Simulation summary

Fe3Ru (Pm-3m) by DFT (PBEsol) (remark: doubtful) -> volume per atom 10.8 Å³ per atom
zinc-blende GaN(110) slab (F-43m), 9.5 Å film by PBEsol+D3(BJ) -> E_vac − E_CBM 3.89 eV [expt.: GaN (P63mc): electron affinity 4.06 eV (approximate)]
HfWN (P31m), neutral Hf_W defect, 27-atom cell, from the pure elements by DFT-LDA -> energy of formation -1.65 eV
GeSi2C2Sn (I-4m2), (100) surface, 5.2 Å film by DFT (PBEsol) -> E_vac − E_F 4.99 eV
VCoSi (F-43m) by DFT (PBE) -> birefringence Δn (n_e − n_o) 0.000
Sc2In2AlGaN6 (Pmm2), Sn substituting for In (site 2 of 2), 1 in 4 by AM05 (remark: doubtful: it includes the strain energy of another functional's geometry) -> substitution energy E_sub 1.25 eV
B2 AlNi (Pm-3m), Ge_Al defect, 1 in 16 by DFT (PBEsol) -> density of electronic states g(E) within roughly 0.4 eV on either side of the Fermi level 0.435 states/eV per atom
In2TeSe (C2/m), sheet, 1 layer by HSE06@PBE -> computed electronic band gap 1.99 eV
SnSi2CGe2 (P3m1), Bi_Sn defect, 1 in 4 by PBE0 (remark: doubtful) -> total spin magnetic moment of the cell 0.500 μ_B, maximum local spin moment 0.034 μ_B
ZnO (Immm), neutral V_Zn defect, under -1% of biaxial strain in the (110) plane, 32-atom cell by DFT (PBE) -> mean outward relaxation of the nearest neighbours around the defect 0.153 angstrom, largest displacement magnitude among host-lattice atoms 0.156 angstrom
L12 Fe3Pt by EAM (force field) -> volume per atom 11.9 Å³ per atom [expt.: volume 12.97 Å³/atom (diffraction)]
rhombohedral SbI3 (R-3), atomically thin sheet, 2 layers by PBE+D3(BJ) -> E_vac − E_CBM 3.92 eV